Simulation summary

* Ta4WRu, film with its surfaces parallel to the (110) planes, t ≈ 9 Å, outermost Ru atoms replaced with Co: HSE12s theoretical VBM–CBM gap 0.00 eV
* Al4TiGeO10 (space group Amm2), neutral Ti-on-Al antisite (site 2 of 2), 48-atom cell: PBEsol theoretical widest DOS gap near the Fermi level EF 3.250 eV, theoretical ε(lowest unoccupied) − ε(highest occupied) 0.000 eV
* Rb2SiH5F (100) surface (space group I4mm), thickness t = 8.6 Å: HSEsol electron affinity (EA) 1.45 eV
* Ti2W2Ru6CoNi5 (space group I-42m): r2SCAN V/N 12.8 Å3/atom
* ZnWN2 (space group P63mc), Si on the N site (6-fold site), 25% Si substitution: rSCAN DOS within ~0.4 eV of EF 0.322 states/eV per atom
* InAlS3 (space group R3c): PBEsol V/N 19.2 Å3/atom
* FePd7 (space group Fm-3m), Ni on the Fe site, 1-in-4 replacement: LDA DOS within ~0.4 eV of EF 1.347 states/eV per atom, near-EF spin polarization -24.99 %, total magnetic moment per cell 19.42 Bohr magnetons, largest atomic spin magnetic moment 3.301 Bohr magnetons
* ZrPt2Se5Te (space group Cm), two-dimensional structure, N = 2 layers: optB88-vdW (remark: doubtful) ionization potential (IP) 5.10 eV
* SnAs (10-10) surface (space group P63/mmc), thickness t = 6.9 Å: r2SCAN+D3(BJ) work function Φ 4.82 eV
* InGa4PAs4 (11-20) surface (space group R3m), thickness t = 6.0 Å: PET-OMat-S+D3(BJ) (machine-learned potential) surface energy γ 0.79 J m-2
* Ni2B (110) surface (space group Fm-3m), thickness t = 8.5 Å: HSE06 DOS within ~0.2 eV of EF 0.186 states/eV per atom
* Ti2Cu3Si (space group P63/mmc), (10-10) surface, 12.6 Å film: PBEsol DOS within ~0.2 eV of EF 0.681 states/eV per atom, near-EF spin polarization 12.51 %, largest atomic spin magnetic moment 0.982 Bohr magnetons
* K4SnO4 (space group P-1), Sr on the K site (site 4 of 4), 1-in-16 replacement: r2SCAN energy of substitution -0.94 eV
* wurtzite ZnSe, Be on the Zn site, 1-in-24 replacement: MACE-MPA-0+D3(BJ) (machine-learned potential) energy of substitution -0.04 eV
* Co2CuAgAl4 (space group C222): MACE-MPA-0 (machine-learned potential) transverse acoustic velocity vT in polycrystalline form 3.153 km/s, elastic Debye temperature θD 444.7 K
* HfTaB4 (11-20) surface (space group P6/mmm), thickness t = 4.7 Å: r2SCAN+SOC work function Φ 4.73 eV
* MgCd5Te6 (space group P-4m2), neutral antisite Mg on the Cd sublattice (site 1 of 3), 24-atom supercell, referenced to the pure elements: HSE06 (remark: doubtful: it includes the strain energy of another functional's geometry) formation energy -0.89 eV
* Rh4Cu (space group I4/m): HSE06 DOS within ~0.2 eV of EF 0.822 states/eV per atom
* MnNi3 (0001) surface (space group R-3m), thickness t = 10.1 Å: HSE06 (remark: doubtful: it includes the strain energy of another functional's geometry) surface energy γ 1.65 J m-2
* Ag5Al6 (space group C2/m), Ge on the Al site (next to 2 Ag and 10 Al), 1-in-18 replacement: r2SCAN unit cell dimension a 9.299 Å, lattice constant b 2.881 Å, cell length c 13.54 Å, mean dopant-site bond length (CN = 12) 2.879 Å, relative change in volume per atom 0.393 %
* YCuO3 (space group Pnma), Ba on the Y site, 1-in-8 replacement: HSE06 theoretical widest DOS gap near the Fermi level EF 0.948 eV, theoretical ε(lowest unoccupied) − ε(highest occupied) 0.309 eV, total magnetic moment per cell 1 Bohr magnetons, largest atomic spin magnetic moment 0.231 Bohr magnetons
* Sc4CdZnO8 (space group F-43m), neutral H in an interstitial position, 28 atoms/cell: r2SCAN maximum displacement of a host atom from its unrelaxed position 0.927 Å
* Co7Ga (space group Fm-3m), Al on the Ga site, 1-in-4 replacement: r2SCAN+rVV10 DOS within ~0.4 eV of EF 0.759 states/eV per atom, near-EF spin polarization -64.02 %, total magnetic moment per cell 47.35 Bohr magnetons, largest atomic spin magnetic moment 1.915 Bohr magnetons
* RbSb (space group P212121): vdW-DF-cx (remark: doubtful: it includes the strain energy of another functional's geometry) formation energy -0.53 eV atom⁻¹ [experiment: formation enthalpy -100 kJ/mol, or -0.5182 eV/atom (298.15 K, National Bureau of Standards selected value)]
* LaW2Si2C (space group P4/mmm), Al on the Si site, 1-in-8 replacement: MS0 DOS within ~0.4 eV of EF 0.433 states/eV per atom
* Nb4MoGe3 (space group I4/mcm), (101) surface, 9.0 Å film: PBEsol work function Φ 4.19 eV
* BaSr5Mg4 (space group P4/mmm): r2SCAN unit cell dimension a 4.213 Å, cell length c 23.53 Å
* NbTi2C3 (space group P-3m1), (10-10) surface, 13.3 Å film: r2SCAN surface energy γ 3.79 J m-2
* MgZn2CdSSeTe2 (space group P1): HSE06 alloy formation enthalpy from the P-4 parent compounds Zn2Cd2SSeTe2 and Mg2Zn2SSeTe2 -0.527 meV atom⁻¹
* B3N2P (space group I-4m2): HISS theoretical VBM–CBM gap 2.78 eV
* C2N2H5Cl (space group Cmc21), sheet, 3 layers: HSE06+D3 (remark: doubtful) ionization potential (IP) 8.34 eV
* CoPtSi (space group P4/nmm): r2SCAN unit cell dimension a 3.574 Å, cell length c 5.910 Å, mass density 12.41 g cm⁻³, average nearest-neighbour interatomic distance 2.297 Å, average bond length from Co to its 12 closest atoms 2.529 Å